DFT results

At the PBEsol level, zinc-blende HfC shows a volume of 15.7 Å³ per atom. According to PET-MAD-S 1.6 (machine-learned potential), LuPdGe (P63mc) has an elastic constant C44 of 50.30 GPa, a Poisson's ratio (Hill average) of 0.316, a longitudinal speed of sound in a polycrystal of 3.963 km/s, a transverse speed of sound in a polycrystal of 2.056 km/s and an elastic Debye temperature of 258.7 K. According to WC, hafnium tin sulfide (HfSn3S8) (R-3m) has a volume of 23.3 Å³ per atom. According to PBE, half-Heusler MnPtSb has an elastic Debye temperature of 208.4 K. At the PBEsol level, cobalt nickel tin sulfide (Co3Ni3Sn4S4) (Cm) (-0.8% biaxial strain in the (001) plane) shows a lattice constant a of 9.142 Å, a lattice constant b of 5.281 Å, a lattice constant c of 9.331 Å, a density of 7.468 g/cm³, a mean distance to the nearest neighbour of 2.285 Å and a shortest distance from Ni to its first shell of neighbours of 2.139 Å. At the HSE06@PBE level, a sheet of MoSTe shows a calculated band gap of 1.74 eV. At the TPSS level, barium strontium ruthenium oxide (BaSr2Ru3O9) (Cmmm) shows a density of states within about 0.4 eV of the Fermi level of 0.421 states/eV per atom, a spin polarisation near the Fermi level of -19.36 % and a largest spin moment on one atom of 1.386 μB. At the PBE level, the V-Re-Ir-Pt compound VReIrPt (Pmm2) shows a lattice constant a of 2.725 Å, a lattice constant b of 4.396 Å, a lattice constant c of 4.812 Å, a density of 17.99 g/cm³, a mean distance to the nearest neighbour of 2.699 Å and a shortest distance from Pt to its first shell of neighbours of 2.706 Å. At the LDA level, cadmium tin oxide (CdSnO2) (P4mm) shows a volume of 16.0 Å³ per atom. According to PET-OMAD-S (machine-learned potential), zirconium tantalum carbide (ZrTa5C6) (P-3m1) has a lowest optical phonon at the zone centre (negative if imaginary) of 71.05 cm⁻¹. At the PBEsol level, Sn2GeSiO8 (Cmmm) (+1.2% uniaxial strain along [001]) shows a volume of 10.4 Å³ per atom. At the PET-OMat-S (machine-learned potential) level, TaNb3Mo2C3 (P3m1) shows an elastic constant C44 of 78.11 GPa, a Poisson's ratio (Hill average) of 0.306, a longitudinal speed of sound in a polycrystal of 6.301 km/s, a transverse speed of sound in a polycrystal of 3.332 km/s and an elastic Debye temperature of 463.9 K. At the r²SCAN+D3(BJ) level, hafnium zirconium tantalum selenide (HfZrTa2Se8) (P2/m) (+4.5% biaxial strain in the (001) plane) shows a lattice constant a of 6.563 Å, a lattice constant b of 3.767 Å, a lattice constant c of 12.18 Å, a density of 6.967 g/cm³, a mean distance to the nearest neighbour of 2.641 Å and a shortest distance from Zr to its first shell of neighbours of 2.707 Å. At the HSE06 level, rock-salt NaBr (Fm-3m) shows a calculated band gap of 5.44 eV. Experimentally, NaBr (Fm-3m) has a band gap of 7.5 eV (rock-salt, approximate). At the PBEsol level, K6ZnS4 (P63mc) (+1.5% uniaxial strain along [11-20]) shows a lattice constant a of 9.712 Å, a lattice constant c of 7.538 Å, a density of 2.288 g/cm³, a mean distance to the nearest neighbour of 2.793 Å, a shortest distance from Zn to its first shell of neighbours of 2.396 Å and a longest distance from Zn to its first shell of neighbours of 2.409 Å. Experiment gives unstrained K6ZnS4 (P63mc) a = 9.779, c = 7.623 Å (powder X-ray diffraction). According to PBEsol, ordered Ga0.2Al0.8P (Cm) (+1% biaxial strain in the (001) plane) has a hole mass (harmonic mean over directions) of 0.319 m_e, an energy relative to the unstrained cell of 1.825 meV/atom and a mean in-plane stress, positive in tension of 1.474 GPa. According to PBEsol, LiC (Immm) has a volume of 11.4 Å³ per atom. Experiment gives it a volume of 11.99 Å³/atom (diffraction). At the WC level, hafnium manganese germanide (HfMnGe) (P-62m) (remark: doubtful: the result may owe much to the strain of another method's geometry) shows a magnetic moment of 0.52 μB per atom. At the PW91 level, YAlN2 (P4/mmm) (on the lattice of ScAlN2) shows a calculated band gap of 0.39 eV. At the PBE level, the Sr-Co-Ag compound Sr2CoAg (Pnma) shows a largest spin moment on one atom of 1.380 μB. At the PBE level, potassium lanthanum zirconium oxide (KLaZr2O6) (Pmma) (+1.5% biaxial strain in the (001) plane) (remark: doubtful) shows a hole mass (harmonic mean over directions) of 2.361 m_e. According to PET-MAD-S 1.6 (machine-learned potential), TaSnSi8C10 (R3m) has an elastic constant C44 of 114.0 GPa. At the PET-OMAD-S (machine-learned potential) level, ordered W0.375Mo0.625N (P-3m1) (remark: doubtful: the cells may differ in a second way, such as a distortion that only some of them made, so their differences needn't come from the stated change) shows a volume of 9.9 Å³ per atom. According to PW91, ScF3 (R-3c) has a calculated smallest direct gap of 6.402 eV.